First-principles data

- reidite (zirconium(IV) silicate), substitutional As on the Si site, 1 of 4 replaced: r2SCAN meta-GGA calculated widest gap near the Fermi level 2.115 eV, calculated gap between filled and empty levels 0.959 eV [experimental value: undoped ZrSiO4 (body-centred tetragonal, I41/amd): band gap = 6.5 eV (approximate experimental value)]
- InGa₃Al₂As₆ (Pm, #6), neutral In-on-Ga antisite (site 1 of 3), 48-atom simulation cell: HISS calculated widest gap near the Fermi level 1.772 eV, calculated gap between filled and empty levels 1.772 eV
- SrAuO₂ (C2/m, #12), neutral vacancy on the O sublattice (5-fold site), 24-atom simulation cell: r²SCAN+rVV10 calculated widest gap near the Fermi level 1.635 eV, calculated gap between filled and empty levels 1.635 eV
- MgY₂S₄ (Cmc2₁, #36), neutral Y-on-Mg antisite, 28-atom simulation cell: HSE06 hybrid DFT calculated widest gap near the Fermi level 1.756 eV, calculated gap between filled and empty levels 0.000 eV [experimental value: undoped MgY2S4 (monoclinic): band gap = 2.38 eV]
- VMn₂Se₃ (Pm, #6): HISS calculated widest gap near the Fermi level 0.985 eV, calculated gap between filled and empty levels 0.985 eV, largest spin moment on one atom 4.278 μB
- In₂GaAl₃Sb₆ (P1, #1), substitutional Ge on the Al site (site 1 of 2), 1 of 9 replaced: DFT (PBEsol) calculated widest gap near the Fermi level 0.224 eV, calculated gap between filled and empty levels 0.000 eV
- Rb3WO3F3 (R3), As substituting for O, 1 in 9: M05-2X (remark: doubtful) calculated widest gap near the Fermi level 3.889 eV
- BaAu2SiSe4 (I222), Sn substituting for Si, 1 in 4: HSE06 hybrid DFT calculated widest gap near the Fermi level 1.580 eV, calculated gap between filled and empty levels 1.580 eV
- Cd₂Hg₃S₃Se₂ (Imm2, #44): r2SCAN meta-GGA calculated widest gap near the Fermi level 0.213 eV, calculated gap between filled and empty levels 0.213 eV
- NaLiH2S2 (C2), neutral Li-on-Na antisite, 24-atom cell: r2SCAN meta-GGA calculated widest gap near the Fermi level 3.883 eV, calculated gap between filled and empty levels 3.883 eV
- In2S3 (R-3c), Au substituting for In, 1 in 12: evGW0@r²SCAN calculated widest gap near the Fermi level 1.214 eV, calculated gap between filled and empty levels 1.214 eV [experimental value: undoped In2S3 (I41/amd): band gap = 2.1 eV]
- PtPdS4 (P21/c), neutral S vacancy (next to 2 Pd and 1 S), 24-atom cell: r²SCAN+rVV10 calculated widest gap near the Fermi level 0.272 eV, calculated gap between filled and empty levels 0.136 eV
- RaAl2Te4 (I422), Y substituting for Ra, 1 in 4: DFT (PBEsol) calculated widest gap near the Fermi level 1.027 eV, calculated gap between filled and empty levels 0.000 eV
- CdIn₂SnAs₄ (I-42m, #121): HSE06 hybrid DFT calculated widest gap near the Fermi level 0.268 eV, calculated gap between filled and empty levels 0.268 eV
- Mn2Cr3FeO8 (R-3m), neutral Fe-on-Mn antisite, 28-atom cell: HSE06 hybrid DFT calculated widest gap near the Fermi level 1.079 eV, calculated gap between filled and empty levels 0.737 eV, net spin moment of the cell 7 μB, largest spin moment on one atom 4.465 μB
- SrB2S4 (R-3), As substituting for S (2-fold site), 1 in 24: HSE12s calculated widest gap near the Fermi level 1.679 eV, calculated gap between filled and empty levels 1.359 eV, net spin moment of the cell 1 μB, largest spin moment on one atom 0.228 μB
- SrCaCr2O8 (I-4m2), neutral Cr vacancy (site 2 of 2), 36-atom cell: DFT (PBEsol) calculated widest gap near the Fermi level 1.766 eV, calculated gap between filled and empty levels 1.766 eV
- chalcopyrite CdGeP2 (I-42d), Bi substituting for P, 1 in 16: DFT (PBEsol) calculated widest gap near the Fermi level 0.568 eV, calculated gap between filled and empty levels 0.568 eV [experimental value: undoped CdGeP2 (I-42d): band gap = 1.8 eV]
- NaTi2Cl6 (P-31m), neutral Na-on-Ti antisite, 27-atom cell: GW (G0W0@r²SCAN) calculated widest gap near the Fermi level 3.378 eV
- Cs₂PtCl₂Br₂ (Pmm2, #25), substitutional Te on the Br site, 1 of 8 replaced: HSE03 calculated widest gap near the Fermi level 1.212 eV, calculated gap between filled and empty levels 0.895 eV, net spin moment of the cell 1 μB, largest spin moment on one atom 0.491 μB
- Sc₃InAl₂N₆ (Pmmm, #47), substitutional Si on the Al site, 1 of 8 replaced: HSE06 hybrid DFT calculated widest gap near the Fermi level 1.952 eV, calculated gap between filled and empty levels 0.000 eV
- In7P6As (P1), Sn substituting for P (site 1 of 3), 1 in 18: HSE06 hybrid DFT (remark: doubtful: the k-mesh, or the interpolation on it, may be too coarse) calculated widest gap near the Fermi level 0.843 eV
- ZnCr₂SnO₆ (R3, #146): HSE06 hybrid DFT calculated widest gap near the Fermi level 3.943 eV, calculated gap between filled and empty levels 3.943 eV, largest spin moment on one atom 2.629 μB
- cupric molybdate (Cmcm, #63): HISS (remark: doubtful) calculated widest gap near the Fermi level 4.432 eV